RbAgS [P-6m2] | DFT-PBEsol (remark: doubtful: the gap is so narrow that the bands may be inverted) | directionally averaged hole effective mass (harmonic mean): 0.348 m_e
NaCl-type LiH | DFT (LDA) | Voigt–Reuss–Hill shear modulus: 49.08 GPa | VRH Young's modulus: 105.2 GPa | elastic tensor component C11: 102.0 GPa | elastic tensor component C12: 10.54 GPa | elastic tensor component C44: 51.46 GPa | Poisson's ratio (Hill): 0.072 [measured: shear modulus = 35.9 GPa (polycrystal, 298 K, 6Li isotope, ultrasound), Young's modulus = 76 GPa (polycrystal, 298 K, 7Li isotope, ultrasound), C11 = 67.2 GPa (298 K, adiabatic, 7Li isotope), C12 = 14.93 GPa (single crystal, 298 K, 7Li isotope, adiabatic), C44 = 45.01 GPa (single crystal, 298 K, natural Li isotopes, adiabatic), Poisson's ratio = 0.106 (isotropic average of measured elastic constants)]
CdSiP2 [Pna21], on the lattice of ZnSiP2 | sX-LDA | theoretical smallest direct gap: 2.228 eV [measured: unstrained CdSiP2 (chalcopyrite, I-42d): smallest direct gap = 2.71 eV (90 K, thermoreflectance)]
LaAuAl3 [I4mm] | BLYP | formation energy from the elements: -0.73 eV per atom
LaRhAs [I41md], -1.5% biaxial strain in the (001) plane | DFT-r2SCAN | lowest optical phonon frequency at Γ (imaginary shown as negative): 68.40 cm^-1
orthorhombic CsBa₂TaO₅ [Immm], in the RbBa₂TaO₅ lattice | DD-RSH-CAM | theoretical smallest direct gap: 6.011 eV
Sn4PN7 [R3] | optB88-vdW (remark: doubtful: it includes the strain energy of another functional's geometry) | formation energy referenced to the Pa-3 phases of SnN₂ and SnP₂: 109.7 meV atom⁻¹
monoclinic In₂GaAs₂P [Cm] | DFT-r2SCAN | mass per unit volume: 5.202 g/cm^3 | nearest-neighbor distance averaged over all atoms: 2.465 angstrom | a-axis lattice constant: 13.79 angstrom | unit-cell edge length b: 4.160 angstrom | c lattice constant: 5.908 angstrom | β (conventional cell): 115.2 °
orthorhombic W₂Ru₃Ir₃ [Amm2] | SCAN+rVV10 | DOS near EF (about ±0.2 eV): 0.452 states/eV per atom
tetragonal AlZr₂Au₃ [P4/mmm] | vdW-DF-cx | formation energy from the elements: -0.53 eV per atom
MgFePt2 [P4/mmm] | SevenNet-l3i5 (machine-learned potential) (remark: doubtful: it relaxed to a cell whose proportions differ from the given one's by over 8%) | lowest optical phonon frequency at Γ (imaginary shown as negative): 68.38 cm^-1
orthorhombic NaLi₃Cl₄ [Imm2] | DFT-r2SCAN | atomic volume: 21.5 Å³/atom
tetragonal AgInAt₄ [I-4] | DFT-HSE06 (remark: doubtful: it includes the strain energy of another functional's geometry) | formation energy from the elements: -0.81 eV per atom
AlB2-type CrB2 [P6/mmm], +2.25% biaxial strain in the (11-20) plane | SOGGA | lowest optical phonon frequency at Γ (imaginary shown as negative): 401.2 cm^-1
monoclinic LaNbO₄ | DFT-PBEsol | static relative permittivity: 23.9 [measured: static permittivity = 19.3 (ceramic, at microwave frequency)]
tetragonal GaAl₄Sb₅ [I-4] | evGW0@r²SCAN | theoretical smallest direct gap: 2.198 eV [measured: Al0.8Ga0.2Sb (alloy, F-43m): band gap = 1.49 eV (300 K, cast ingot, p-type 8.6e17 to 2.8e18 cm-3, optical)]